La2WO6 (space group #14), neutral O-site vacancy (V_O) (site 1 of 3), 36 atoms per supercell by CAM-B3LYP -> computed HOMO-LUMO gap 4.510 eV, total magnetization of the cell 2 Bohr magnetons, largest local magnetic moment (spin contribution) 0.542 Bohr magnetons
Mg3Cd3S4Te2 (space group #156), substitutional Sb impurity at the Te site (Sb_Te) (next to 3 Cd and 1 Mg), substitution level 1/8 by r2SCAN+D3(BJ) (remark: doubtful: the moment doesn't fit the electron count, so bands are partly filled on this k-mesh) -> computed HOMO-LUMO gap 0.000 eV
strontium peroxide (SrO2) (space group #63), substitutional Lu impurity at the Sr site (Lu_Sr), substitution level 1/12 by PBE0 -> computed HOMO-LUMO gap 3.715 eV, total magnetization of the cell 1 Bohr magnetons, largest local magnetic moment (spin contribution) 0.498 Bohr magnetons
Ga3Al3PSb5 (space group #25), neutral Al-site vacancy (V_Al) (site 3 of 3), 24 atoms per supercell by GGA-PBEsol -> computed HOMO-LUMO gap 0.000 eV
GeSb4Se7 (space group #164), substitutional I impurity at the Se site (I_Se) (site 1 of 4), substitution level 1/21 by rVV10 -> computed HOMO-LUMO gap 0.000 eV
CuInCl4 (space group #82), substitutional Al impurity at the In site (Al_In), doped with 20% aluminum by HSE -> computed HOMO-LUMO gap 3.068 eV
α-MoO3 (space group Pnma), Pd substituting for Mo, 25% Pd by DD-PBE0 (remark: doubtful: the moment doesn't fit the electron count, so bands are partly filled on this k-mesh) -> computed HOMO-LUMO gap 0.000 eV, total magnetization of the cell 2.167 Bohr magnetons, largest local magnetic moment (spin contribution) 0.815 Bohr magnetons
ordered Hg0.5Zn0.5S0.5Te0.5 (space group #115) by GGA-PBEsol -> computed HOMO-LUMO gap 0.000 eV
PrC3O6H3 (space group #160) by HSEsol -> computed HOMO-LUMO gap 4.897 eV, largest local magnetic moment (spin contribution) 1.926 Bohr magnetons
RuPdGeSi (space group #31), substitutional Zn impurity at the Si site (Zn_Si), substitution level 1/8 by TPSS -> computed HOMO-LUMO gap 0.000 eV
K2NaMnCl6 (space group #87) by GW (G0W0@r2SCAN) -> computed HOMO-LUMO gap 2.876 eV
ordered Ga0.5Al0.5P (space group #156), substitutional Pb impurity at the Al site (Pb_Al) (site 3 of 4), substitution level 1/16 by HSE -> computed HOMO-LUMO gap 0.000 eV
Ca2VN3 (space group Cmc21), C substituting for N (4-fold site), 1 in 18 by r2SCAN+D3(BJ)-ATM -> computed HOMO-LUMO gap 0.958 eV
hexagonal Ge2Bi2Te5 (space group P-3m1) by HSE -> computed HOMO-LUMO gap 0.071 eV
In6NP5 (space group #25) by r²SCAN -> computed HOMO-LUMO gap 0.000 eV
Hg2Zn5S4Se3 (space group #8), neutral Hg on the S site (Hg_S) (site 1 of 4), 42 atoms per supercell by N12 -> computed HOMO-LUMO gap 0.000 eV
pentavanadium octasulfide (V5S8) (space group #12) by HSE (remark: doubtful: the moment doesn't fit the electron count, so bands are partly filled on this k-mesh) -> computed HOMO-LUMO gap 0.000 eV, largest local magnetic moment (spin contribution) 1.749 Bohr magnetons [expt.: ordered moment 1.5 μB (for V, neutron diffraction)]
ordered Ba0.5Sr0.5AgSb (space group #164), substitutional As impurity at the Sb site (As_Sb), substitution level 1/8 by WC -> computed HOMO-LUMO gap 0.000 eV
Ga6AsSb5 (space group #146), substitutional Si impurity at the Ga site (Si_Ga) (site 4 of 4), substitution level 1/12 by GGA-PBEsol -> computed HOMO-LUMO gap 0.000 eV
ordered In0.125Ga0.875P0.25As0.75 (space group #35), neutral As on the Ga site (As_Ga) (site 1 of 5), 32 atoms per supercell by HSE -> computed HOMO-LUMO gap 0.154 eV
SrCuF4 (space group #140) by DD-RSH-CAM -> computed HOMO-LUMO gap 11.10 eV, largest local magnetic moment (spin contribution) 0.919 Bohr magnetons
magnesium orthosilicate (Mg2SiO4) (space group #164), substitutional Pb impurity at the Si site (Pb_Si), substitution level 1/4 by WC -> computed HOMO-LUMO gap 2.213 eV
Pb3CdS2Te2 (space group #6), substitutional Ga impurity at the Cd site (Ga_Cd), substitution level 1/4 by HSE -> computed HOMO-LUMO gap 0.000 eV
trirutile Ta2VO6, substitutional Ag impurity at the Ta site (Ag_Ta), substitution level 1/8 by HSE (remark: not the ground state; doubtful) -> computed HOMO-LUMO gap 0.000 eV
SrAl2As2 (space group #166) by GGA-PBEsol -> computed HOMO-LUMO gap 0.022 eV
AgBiOSe (space group P4/nmm), neutral Bi vacancy, 32-atom cell by HSE -> computed HOMO-LUMO gap 0.000 eV
Ga8Se5S3 (space group P3m1), Si substituting for Ga (site 3 of 8), 4.17% Si by r²SCAN -> computed HOMO-LUMO gap 0.000 eV
In4CdGa11Se12S4 (space group #160) by rVV10 -> computed HOMO-LUMO gap 0.000 eV
ordered Cd0.125Zn0.875O (space group #156), substitutional Ga impurity at the Cd site (Ga_Cd), substitution level 1/4 by r2SCAN+SOC -> computed HOMO-LUMO gap 0.000 eV
aluminum antimonide (AlSb), substitutional Fe impurity at the Al site (Fe_Al), substitution level 1/27 by TM -> computed HOMO-LUMO gap 0.095 eV
InB5N4As2 (space group #8) by PBEsol+D3 -> computed HOMO-LUMO gap 0.000 eV
CsFeF4 (space group #57) by GGA-PBEsol (remark: not the ground state) -> computed HOMO-LUMO gap 0.077 eV